Computed values

CuZn (R$\bar{3}$m, no. 166) was studied in PBEsol, where its volume equals 12.4 Å³/atom. Experiment gives CuZn (Pm-3m) a volume of 12.77 Å³/atom (diffraction).
Hf1 Sn1 Te4 (P2/m) was studied in LAK, where its density of states within about 0.4 eV of the Fermi level equals 0.332 states/eV per atom.
Within PBE, GaAl$_2$As$_3$(100) surface (Imm2, no. 44) (6.1 Å film) is found to have a mean distance to the nearest neighbour of 2.473 Å, a distance between the film's outermost nuclei of 4.553 Å and a shortest distance between two atoms of 2.454 Å.
A neutral W-on-Mo antisite in WMo2Si6 (C222) (36-atom cell) was studied in r2SCAN+rVV10, where its calculated gap between filled and empty levels equals 0.023 eV.
Within PBE, a Nb$_{\mathrm{Zr}}$ center in ordered Hf$_{0.75}$Zr$_{0.25}$ (Pmm2, no. 25) (25% Nb) is found to have a density of states within about 0.4 eV of the Fermi level of 1.003 states/eV per atom.
The (100) surface of LiLaBi2 (P4/nmm) (9.1 Å film) was studied in r2SCAN (remark: doubtful: it includes the strain energy of another functional's geometry), where its surface energy equals 0.91 J/m2.
Within r2SCAN, ferroelectric sodium nitrite(010) surface (5.4 Å film) is found to have an electron affinity of 3.78 eV.
Within PBEsol, CuAu-ordered Al$_{0.5}$Ga$_{0.5}$N (P$\bar{4}$m2, no. 115) is found to have a volume of 10.9 Å³/atom.
Within r2SCAN+rVV10, LaSiGeNbO$_8$ (I$\bar{4}$m2, no. 119) (remark: doubtful) is found to have a hole mass (harmonic mean over directions) of 1.015 m_e.
RuCoSi$_2$(100) surface (P2$_1$, no. 4) (13.8 Å film) was studied in PBE, where its mean distance to the nearest neighbour equals 2.324 Å, its distance between the film's outermost nuclei equals 12.62 Å and its shortest distance between two atoms equals 2.299 Å.
Within HSE06@PBE, a sheet of BiSbSeTe2 (R3m) (1 layer) is found to have a calculated smallest direct gap of 1.442 eV.
calcium chloride (Fm$\bar{3}$m, no. 225) was studied in HSE06@PBE, where its calculated smallest direct gap equals 6.434 eV. In experiments on CaCl2 (Pnnm), the band gap is 10.5 eV (single crystal, XPS and quantum yield).
Within PBE, a two-dimensional crystal of BiSb$_5$Se$_3$Te$_6$ (Cm, no. 8) (1 layer) is found to have an electron affinity of 4.38 eV.
Within PBE, ordered Sc$_{0.5}$Al$_{0.5}$N (P4/mmm, no. 123) is found to have a highest zone-centre vibration of the computed cell of 615.9 cm⁻¹ and an energy of mixing from ScN and AlN in the Fm-3m structure of 193.6 meV/atom.
Within PBEsol, lanthanum gallate (I4/mcm, no. 140) is found to have a lattice constant a of 5.451 Å, a lattice constant c of 7.838 Å, a density of 7.319 g/cm³, a mean distance to the nearest neighbour of 2.067 Å and a mean distance from La to its 8 nearest neighbours of 2.598 Å. Experimentally, LaGaO3 (perovskite, Pnma) has a density of 7.208 g/cm³ (from unit-cell volume).
ordered InAs$_{0.5}$Sb$_{0.5}$(11$\bar{2}$0) surface (P3m1, no. 156) (4.4 Å film) was studied in LDA (remark: doubtful: it includes the strain energy of another functional's geometry), where its surface energy equals 0.45 J/m2.
Li$_3$AgF$_4$ (Im$\bar{3}$m, no. 229) was studied in PBE, where its mean electron effective mass equals 0.54 m_e.
Within LAK, MnSb$_2$F$_{12}$ (P$\bar{1}$, no. 2) is found to have a net magnetic moment of 0.33 μB/atom.
Ru$_5$Si$_3$(100) surface (Pbam, no. 55) (7.8 Å film) was studied in LDA, where its surface energy equals 2.89 J/m2.
Within PBE, ordered Ga$_{0.75}$Al$_{0.25}$P$_{0.75}$As$_{0.25}$(010) surface (Cm, no. 8) (5.9 Å film) is found to have a calculated band gap of 0.48 eV.
A neutral Sc$_{\mathrm{Sn}}$ center in SnSc$_2$Te$_4$ (R$\bar{3}$m, no. 166) (28-atom cell) was studied in LDA (remark: doubtful: the moment doesn't fit the electron count, so bands are partly filled on this k-mesh), where its net spin moment of the cell equals 0.507 μB and its largest spin moment on one atom equals 0.235 μB.
ordered Si$_{0.5}$Ge$_{2.5}$P$_4$ (Pm, no. 6) was studied in PET-OMAD-S (machine-learned potential), where its formation energy equals 0.20 eV/atom.
Within r2SCAN, a (111)-cut slab of Pt$_3$Zn (about 9 Å thick, with Al for the outermost Zn) is found to have a work function of 5.17 eV.
Within SCAN, a sheet of 1T-TiSe2 (P-3m1) (2 layers) (remark: doubtful) is found to have a work function of 5.45 eV.
Within PET-MAD-S 1.6 (machine-learned potential), the (11-20) surface of Al4P2AsSb (R3m) (10.1 Å film) is found to have a surface energy of 0.74 J/m2.
yttrium oxide(0001) surface (R$\bar{3}$c, no. 167) (5.0 Å film) was studied in PET-OMat-S (machine-learned potential), where its surface energy equals 1.23 J/m2. In experiments on Y2O3 (cubic, Ia-3), the mean surface energy is 1.66 J/m² (surface enthalpy).
Within LDA, ordered Mg$_{0.6}$Zn$_{0.4}$O(001) surface (Immm, no. 71) (22.7 Å film) (remark: doubtful: it includes the strain energy of another functional's geometry) is found to have a surface energy of 1.95 J/m2.
Within revPBE+D3, a P$_{\mathrm{S}}$ center in ordered In$_{0.5}$Ga$_{0.5}$S$_{0.25}$Se$_{0.75}$ (P3m1, no. 156) (1 in 4) (remark: doubtful) is found to have a net spin moment of the cell of 0.390 μB and a largest spin moment on one atom of 0.036 μB.
A two-dimensional crystal of molybdenum sulfide selenide (C2/m, no. 12) (1 layer) was studied in optB86b-vdW, where its hole mass (harmonic mean over directions) equals 0.630 m_e.
A two-dimensional crystal of ordered GaTe$_{0.5}$Se$_{0.5}$ (P$\bar{3}$m1, no. 164) (1 layer) was studied in LDA (remark: doubtful), where its ionization energy equals 5.54 eV.
Within optB88-vdW, a neutral S$_{\mathrm{W}}$ center in ordered Mo$_{0.5}$W$_{0.5}$S$_{0.5}$Se$_{1.5}$ (P3m1, no. 156) (24-atom cell) (remark: doubtful: the moment doesn't fit the electron count, so bands are partly filled on this k-mesh) is found to have a net spin moment of the cell of 0.619 μB and a largest spin moment on one atom of 0.084 μB.
Within MACE-MPA-0 (machine-learned potential), Al$_3$Ag (Pm$\bar{3}$m, no. 221) (remark: doubtful: the cell and its end members may not have kept one structure) is found to have an energy of mixing from Al and Ag in the Fm-3m structure of 37.63 meV/atom.